When Co2Sn3 in P-4c2 (+2% biaxial strain in the (001) plane) is calculated with r2SCAN, the density of states within about 0.4 eV of the Fermi level is 0.497 states/eV per atom, the spin polarisation near the Fermi level is -25.69 % and the largest spin moment on one atom is 1.078 μB.
When BaCdSb2 in P4/nmm (using the BaZnSb2 cell parameters) is calculated with r2SCAN, the calculated band gap is 0.00 eV.
We ran PET-MAD-S 1.6 (machine-learned potential) on Au6Ca2In in Fm-3m and found that its lowest optical phonon at the zone centre (negative if imaginary) is 33.24 cm⁻¹.
We ran rev-vdW-DF2 on MoPtS6V in Cm and found that its density of states within about 0.2 eV of the Fermi level is 0.333 states/eV per atom.
When Cl in Pbca (at 8 GPa) is calculated with LDA, the calculated smallest direct gap is 0.577 eV.
We ran r2SCAN on ScAlO3 in P63/mmc and found that its hole mass (harmonic mean over directions) is 0.921 m_e.
When C14H12N2Se4 in P-1 (at 2 GPa) is calculated with rVV10, the volume is 10.7 Å³ per atom.
We ran PET-OMat-S (machine-learned potential) on NiSn8 in P-62m and found that its bulk modulus is 41 GPa.
When C20H14N2 in P-1 (at 2 GPa) is calculated with vdW-DF2, the hole mass (harmonic mean over directions) is 2.754 m_e.
We ran LDA on CGe in P63/mmc (ε = -3.6% along [0001], all other strain components zero) and found that its energy relative to the unstrained cell is 3.485 meV/atom and its uniaxial stress, positive in tension is -1.388 GPa.
When BaF6Ru in R-3m is calculated with SevenNet-0 (machine-learned potential), the elastic constant C44 is 11.12 GPa, the Poisson's ratio (Hill average) is 0.368, the longitudinal speed of sound in a polycrystal is 3.614 km/s, the transverse speed of sound in a polycrystal is 1.653 km/s and the elastic Debye temperature is 223.0 K.
When AsGaS4 in I-4 (using the InAsS4 cell parameters) is calculated with HSE06, the calculated smallest direct gap is 3.375 eV, the shear modulus (Hill average) is 12.74 GPa, the Young's modulus (Hill average) is 29.30 GPa, the elastic constant C11 is 28.98 GPa, the elastic constant C12 is -3.39 GPa and the elastic constant C13 is 12.55 GPa.
We ran PBEsol on CuInSi2O6 in R3 (remark: doubtful: the gap is so narrow that the bands may be inverted) and found that its mean electron effective mass is 0.36 electron masses.
When InMgPbSn in P4mm is calculated with PBEsol, the formation energy is -0.06 eV per atom.
When FeNi4Pd2Pt in Pmmm is calculated with PET-OMat-S (machine-learned potential), the volume is 12.8 Å³ per atom.
When CoInMn2 in F-43m ((001) in-plane biaxial strain of +2.4%, no out-of-plane cell relaxation) is calculated with SOGGA (remark: doubtful), the net magnetic moment is 0.44 μB per atom. As measured, unstrained CoInMn2 (F-43m) has a saturation moment per atom of 0.475 μB (polycrystal, 5 K, SQUID).
We ran r2SCAN on B3In3PSb5 in Pmm2 and found that its calculated band gap is 0.00 eV.
When TaRh in Pmma is calculated with r2SCAN+SOC (remark: doubtful: it includes the strain energy of another functional's geometry), the formation energy is -0.50 eV per atom.
We ran HSE06 on Hf2Mg2O8Sn in C2/m and found that its mean distance from the Hf site to its 6 nearest neighbours is 2.083 Å.
We ran HSE06 on YGaI2Cl2 in P-1 (+2% biaxial strain in the (001) plane) (remark: doubtful) and found that its mean electron effective mass is 1.28 electron masses.
When KNaSrCaBr6 in R3 is calculated with HSE06, the calculated smallest direct gap is 5.703 eV.
When CdRhCl6 in R-3 is calculated with PBEsol, the volume is 21.7 Å³ per atom.
When Ba2F6Fe in I4/mmm (spins antiparallel between neighbouring (001) planes) is calculated with HSE06, the net magnetic moment is 0.00 μB per atom.
When In2Al2NAs3 in P3m1 (on the lattice of In2Ga2NAs3) is calculated with PBEsol, the density of states within about 0.2 eV of the Fermi level is 0.114 states/eV per atom.